## GaKSSe (R3m)
rVV10 results
remark: without LO-TO splitting
highest-frequency Γ mode without LO–TO splitting: 291 cm-1

## InAl3P4 (P-4m2), at 1 GPa
PBEsol results
remark: without LO-TO splitting
highest-frequency Γ mode without LO–TO splitting: 456 cm-1

## chalcopyrite CuGaSe2 (I-42d)
PET-OMat-S+D3(BJ) (machine-learned potential) results
remark: without LO-TO splitting
highest-frequency Γ mode without LO–TO splitting: 245 cm-1
experiment: highest zone-centre phonon 257 cm⁻¹ (polarised infrared reflectivity)

## SnTaTiSe6 (P3m1), in the HfTaSnSe6 lattice
r2SCAN+D3(BJ) results
remark: without LO-TO splitting
highest-frequency Γ mode without LO–TO splitting: 285 cm-1

## In3Cd3P3Se2S (Cm)
PBEsol results
remark: without LO-TO splitting
highest-frequency Γ mode without LO–TO splitting: 339 cm-1

## InB3AsSb3 (P3m1)
PET-MAD-S 1.6 (machine-learned potential) results
remark: without LO-TO splitting
highest-frequency Γ mode without LO–TO splitting: 642 cm-1

## Mg4Rh3Ni (R-3m)
PBEsol results
remark: without LO-TO splitting
highest-frequency Γ mode without LO–TO splitting: 328 cm-1

## 1T-PdTe2
AM05 results
remark: without LO-TO splitting
highest-frequency Γ mode without LO–TO splitting: 180 cm-1

## CrV2Nb3 (Cmmm), ε_biax = +3.6% in the (001) plane, all other strains zero
PBEsol results
remark: without LO-TO splitting
highest-frequency Γ mode without LO–TO splitting: 238 cm-1

## Zn4CdSe4Te (R3m), -1.6% (11-20) biaxial strain
SevenNet-l3i5 (machine-learned potential) results
remark: without LO-TO splitting
highest-frequency Γ mode without LO–TO splitting: 215 cm-1

## SiGe4C (P3m1), +2.25% uniaxial deformation along [1-100]
HISS results
remark: without LO-TO splitting
highest-frequency Γ mode without LO–TO splitting: 690 cm-1

## filled beta-cristobalite-type TaCsN2
LDA results
remark: without LO-TO splitting
highest-frequency Γ mode without LO–TO splitting: 1147 cm-1

## CdBeSSe (Pmc2_1)
r2SCAN results
remark: without LO-TO splitting
highest-frequency Γ mode without LO–TO splitting: 569 cm-1

## TaF4 (I4/mmm), -3% biaxial strain in the (001) plane
rVV10 results
remark: without LO-TO splitting
highest-frequency Γ mode without LO–TO splitting: 628 cm-1

## PtRhTi2Ge2 (P-6m2)
PET-OMat-S (machine-learned potential) results
remark: without LO-TO splitting
highest-frequency Γ mode without LO–TO splitting: 277 cm-1

## ScZr2Al (P4/mmm)
BEEF-vdW results
remark: without LO-TO splitting
highest-frequency Γ mode without LO–TO splitting: 284 cm-1